DFT results

Crystal & Symmetry & Method & Result & measured \\
\hline
ordered B2Se1.5S1.5 & P63/m & r2SCAN+rVV10 & net magnetic moment 0.00 μB/atom & - \\
KFeO2 & Immm & r2SCAN+U & largest atomic moment 3.69 μB; magnetisation 0.00 T; lead of parallel spins over the best other order -176 meV per magnetic atom & KFeO2 (Pbca): ordered moment 3.91 μB (for Fe, neutron powder diffraction) \\